First-principles data

According to HSE06 hybrid DFT, Rb3K3TeS2Se3 [R3, rhombohedral] has an a of 9.196 angstrom, a lattice parameter c of 18.56 angstrom, a ρ_calc of 2.941 g/cc, a mean nearest-neighbour distance of 2.870 angstrom, a smallest first-neighbour distance of rubidium of 3.525 angstrom and a longest Rb–neighbour distance in the first coordination sphere of 4.473 angstrom.
At the r2SCAN meta-GGA level, Hg3STe2 [Imm2, orthorhombic] shows an a of 4.506 angstrom, a unit-cell edge length b of 13.54 angstrom, a lattice parameter c of 6.312 angstrom, a ρ_calc of 7.668 g/cc and a mean nearest-neighbour distance of 2.662 angstrom.
According to r2SCAN meta-GGA, Co6Zn3Si2Ge [Cmmm] (-1% biaxial strain in the (001) plane) has an a of 3.873 angstrom, a unit-cell edge length b of 11.64 angstrom, a lattice parameter c of 5.859 angstrom, a ρ_calc of 8.532 g/cc, a mean nearest-neighbour distance of 2.371 angstrom and a smallest first-neighbour distance of cobalt of 2.314 angstrom.
According to r2SCAN meta-GGA, Au3Cu5 [Cmmm] (+1.2% biaxial strain in the (001) plane) has an a of 7.565 angstrom, a unit-cell edge length b of 7.814 angstrom, a lattice parameter c of 3.768 angstrom, a ρ_calc of 13.55 g/cc, a mean nearest-neighbour distance of 2.646 angstrom and a smallest first-neighbour distance of copper of 2.630 angstrom.
At the HSE06 hybrid DFT level, Na3In3SeS5 [P31m, trigonal] (at 1.5 gigapascals) shows an a of 6.573 angstrom, a lattice parameter c of 6.756 angstrom, a ρ_calc of 4.288 g/cc, a mean nearest-neighbour distance of 2.679 angstrom, a smallest first-neighbour distance of sodium of 2.838 angstrom and a longest Na–neighbour distance in the first coordination sphere of 2.925 angstrom.
At the DFT (PBEsol) level, Li3CrMo2O6 [C2/m, monoclinic] (remark: not the ground state) shows an a of 4.813 angstrom, a unit-cell edge length b of 8.554 angstrom, a lattice parameter c of 5.342 angstrom, a ρ_calc of 5.696 g/cc, a mean nearest-neighbour distance of 1.995 angstrom and a lattice angle β of the conventional cell of 107.0 degrees.
At the r2SCAN meta-GGA level, CsZnI3 [Cmc21] (at 3 GPa) shows an a of 8.191 angstrom, a unit-cell edge length b of 13.62 angstrom, a lattice parameter c of 6.627 angstrom, a ρ_calc of 5.204 g/cc, a mean nearest-neighbour distance of 2.812 angstrom and a smallest first-neighbour distance of zinc of 2.555 angstrom.
According to r2SCAN meta-GGA, Ti6Ga2C [P-62m] has an a of 6.942 angstrom, a lattice parameter c of 3.177 angstrom, a ρ_calc of 5.493 g/cc and a mean nearest-neighbour distance of 2.488 angstrom.
At the r2SCAN meta-GGA level, KRhSe2 [R3m] shows an a of 3.838 angstrom, a lattice parameter c of 21.64 angstrom, a ρ_calc of 5.413 g/cc and a mean nearest-neighbour distance of 2.705 angstrom.
At the r2SCAN meta-GGA level, Ti6N [P-31m] (+0.5% biaxial strain in the (0001) plane) shows an a of 5.141 angstrom, a lattice parameter c of 4.739 angstrom, a ρ_calc of 4.612 g/cc, a mean nearest-neighbour distance of 2.077 angstrom, a smallest first-neighbour distance of titanium of 2.077 angstrom and a longest Ti–neighbour distance in the first coordination sphere of 2.077 angstrom.
At the r2SCAN meta-GGA level, W2TiSiC4 [P3m1, trigonal] shows an a of 3.203 angstrom, a lattice parameter c of 11.01 angstrom, a ρ_calc of 8.346 g/cc, a mean nearest-neighbour distance of 1.957 angstrom, a smallest first-neighbour distance of tungsten of 1.971 angstrom and a longest W–neighbour distance in the first coordination sphere of 2.058 angstrom.
According to rVV10, AsFCl2 [Cm, monoclinic] (at 3 gigapascals) has an a of 5.769 angstrom, a unit-cell edge length b of 10.00 angstrom, a lattice parameter c of 3.945 angstrom, a ρ_calc of 3.220 g/cc, a mean nearest-neighbour distance of 2.046 angstrom and a smallest first-neighbour distance of chlorine of 2.266 angstrom.
At the r2SCAN meta-GGA level, W4Si3Ge5 [Imm2] (at 10 GPa) shows an a of 4.572 angstrom, a unit-cell edge length b of 9.144 angstrom, a lattice parameter c of 7.929 angstrom, a ρ_calc of 11.85 g/cc, a mean nearest-neighbour distance of 2.597 angstrom and a smallest first-neighbour distance of germanium of 2.583 angstrom.
At the r2SCAN meta-GGA level, MgCu2HfTe4 [I-42m] shows an a of 6.231 angstrom, a lattice parameter c of 12.31 angstrom, a ρ_calc of 5.837 g/cc, a mean nearest-neighbour distance of 2.650 angstrom, a smallest first-neighbour distance of hafnium of 2.743 angstrom and a longest Hf–neighbour distance in the first coordination sphere of 2.743 angstrom.
According to r2SCAN meta-GGA, tetragonal scheelite BVO has an a of 5.121 angstrom, a lattice parameter c of 11.62 angstrom, a ρ_calc of 7.059 g/cc, a mean nearest-neighbour distance of 1.841 angstrom, a smallest first-neighbour distance of oxygen of 1.723 angstrom and a longest O–neighbour distance in the first coordination sphere of 1.723 angstrom. When it is measured, a = 5.147, c = 11.722 Å (tetragonal scheelite type). When BiVO4 (pucherite, Pbcn) is measured, the density is 6.63 g/cm³ (calculated from unit cell, X-ray).
At the r2SCAN meta-GGA level, CoPtNi4 [P2/m, monoclinic] shows an a of 3.587 angstrom, a unit-cell edge length b of 3.583 angstrom, a lattice parameter c of 5.660 angstrom, a ρ_calc of 11.76 g/cc, a mean nearest-neighbour distance of 2.491 angstrom and a mean bond length at the Pt site for 12-fold coordination of 2.554 angstrom.
According to r2SCAN meta-GGA, magnesium orthogermanate [Imma, orthorhombic] (at 8 gigapascals) has an a of 5.739 angstrom, a unit-cell edge length b of 11.61 angstrom, a lattice parameter c of 8.232 angstrom, a ρ_calc of 4.488 g/cc, a mean nearest-neighbour distance of 1.842 angstrom and a smallest first-neighbour distance of oxygen of 1.741 angstrom. Experimentally, Mg2GeO4 (olivine, Pnma) at ambient pressure has a density of 4.029 g/cm³ (single crystal, 298 K).
At the HSE06 hybrid DFT level, RuAl2 [Fddd] shows an a of 4.692 angstrom, a unit-cell edge length b of 7.966 angstrom, a lattice parameter c of 8.749 angstrom, a ρ_calc of 6.298 g/cc, a mean nearest-neighbour distance of 2.560 angstrom and a smallest first-neighbour distance of aluminum of 2.560 angstrom. In the lab, it shows a = 4.716, b = 8.011, c = 8.788 Å (powder, X-ray Rietveld refinement, on the paper's own axes) and a density of 6.206 g/cm³ (X-ray).
According to HSE06 hybrid DFT, Ca3Al2As4 [C2/c, monoclinic] (biaxially strained by -2.4% in the (010) plane) has an a of 12.69 angstrom, a unit-cell edge length b of 10.25 angstrom, a lattice parameter c of 6.477 angstrom, a ρ_calc of 3.737 g/cc, a mean nearest-neighbour distance of 2.585 angstrom and a smallest first-neighbour distance of calcium of 2.835 angstrom. Measurements on unstrained Ca3Al2As4 (C2/c) find a density of 3.71 g/cm³ (X-ray density, X-ray diffraction).
According to r2SCAN meta-GGA, Nb8AsP7 [Cmm2, orthorhombic] (at 12 gigapascals) has an a of 6.597 angstrom, a unit-cell edge length b of 6.620 angstrom, a lattice parameter c of 11.20 angstrom, a ρ_calc of 7.029 g/cc, a mean nearest-neighbour distance of 2.496 angstrom and a smallest first-neighbour distance of phosphorus of 2.488 angstrom.
According to r2SCAN meta-GGA, ammonium bromide [Imm2, orthorhombic] (remark: doubtful: two programs disagree under PBEsol) has an a of 4.995 angstrom, a unit-cell edge length b of 6.798 angstrom, a lattice parameter c of 4.724 angstrom and an average of the 4 shortest interatomic distances from the Br site of 2.451 angstrom.
At the r2SCAN meta-GGA level, YRhAu2 [P4/mmm, tetragonal] shows an a of 4.076 angstrom, a lattice parameter c of 4.356 angstrom, a ρ_calc of 13.44 g/cc and a mean nearest-neighbour distance of 2.882 angstrom.
According to r2SCAN meta-GGA, SnGe2Si5 [P-42m, tetragonal] (uniaxial strain ε = +2% along [001]) has an a of 5.608 angstrom, a lattice parameter c of 5.743 angstrom, a ρ_calc of 3.718 g/cc, a mean nearest-neighbour distance of 2.422 angstrom, a smallest first-neighbour distance of tin of 2.543 angstrom and a longest Sn–neighbour distance in the first coordination sphere of 2.543 angstrom.
According to HSE06 hybrid DFT, ThCdNAs [R-3m, rhombohedral] has an a of 4.185 angstrom, a lattice parameter c of 32.94 angstrom, a ρ_calc of 8.641 g/cc, a mean nearest-neighbour distance of 2.445 angstrom, a smallest first-neighbour distance of thorium of 2.279 angstrom and a longest Th–neighbour distance in the first coordination sphere of 2.473 angstrom.
At the r2SCAN meta-GGA level, Cs2Ba2AsSb [P4mm, tetragonal] (at 1 gigapascals) shows an a of 5.702 angstrom, a lattice parameter c of 8.563 angstrom, a ρ_calc of 4.396 g/cc, a mean nearest-neighbour distance of 3.406 angstrom, a smallest first-neighbour distance of cesium of 3.594 angstrom and a longest Cs–neighbour distance in the first coordination sphere of 3.612 angstrom.
At the r2SCAN+D3(BJ) level, ZnSb2S [R3m, rhombohedral] shows an a of 3.963 angstrom, a lattice parameter c of 24.13 angstrom, a ρ_calc of 5.176 g/cc, a mean nearest-neighbour distance of 2.569 angstrom and a mean bond length at the S site for 3-fold coordination of 2.321 angstrom.
At the DFT (PBEsol) level, GeSi2 [Imma] (-1% biaxial strain in the (001) plane) shows an a of 3.857 angstrom, a unit-cell edge length b of 11.56 angstrom, a lattice parameter c of 5.541 angstrom, a ρ_calc of 3.463 g/cc, a mean nearest-neighbour distance of 2.357 angstrom and a smallest first-neighbour distance of silicon of 2.341 angstrom.
According to r2SCAN meta-GGA, Rb2CdF2I2 [I4/mmm, tetragonal] (biaxially strained by -0.5% in the (001) plane) has an a of 4.791 angstrom, a lattice parameter c of 17.43 angstrom, a ρ_calc of 4.775 g/cc, a mean nearest-neighbour distance of 2.702 angstrom, a smallest first-neighbour distance of rubidium of 3.004 angstrom and a longest Rb–neighbour distance in the first coordination sphere of 3.004 angstrom.
At the r2SCAN meta-GGA level, NiPtSb2 [P-3m1] shows an a of 4.068 angstrom, a lattice parameter c of 5.295 angstrom, a ρ_calc of 10.88 g/cc, a mean nearest-neighbour distance of 2.649 angstrom and a mean bond length at the Ni site for 8-fold coordination of 2.649 angstrom.
At the r2SCAN meta-GGA level, Fe3Ni3Sb2As [P-6, hexagonal] (remark: not the ground state) shows an a of 6.179 angstrom, a lattice parameter c of 4.029 angstrom, a ρ_calc of 8.252 g/cc and a mean nearest-neighbour distance of 2.411 angstrom.
At the r2SCAN meta-GGA level, Ba2AlTaO6 [Fm-3m] (at 2 GPa) shows an a of 7.945 angstrom, a ρ_calc of 7.663 g/cc, a mean nearest-neighbour distance of 2.139 angstrom, a smallest first-neighbour distance of barium of 2.809 angstrom, a longest Ba–neighbour distance in the first coordination sphere of 2.809 angstrom and a volume change of -1.087 %.
At the r2SCAN meta-GGA level, RbAu5 [P6/mmm] shows an a of 5.845 angstrom, a lattice parameter c of 4.461 angstrom, a ρ_calc of 13.47 g/cc and a mean nearest-neighbour distance of 2.893 angstrom. Experiment gives it a = 5.762, c = 4.442 Å (diffraction).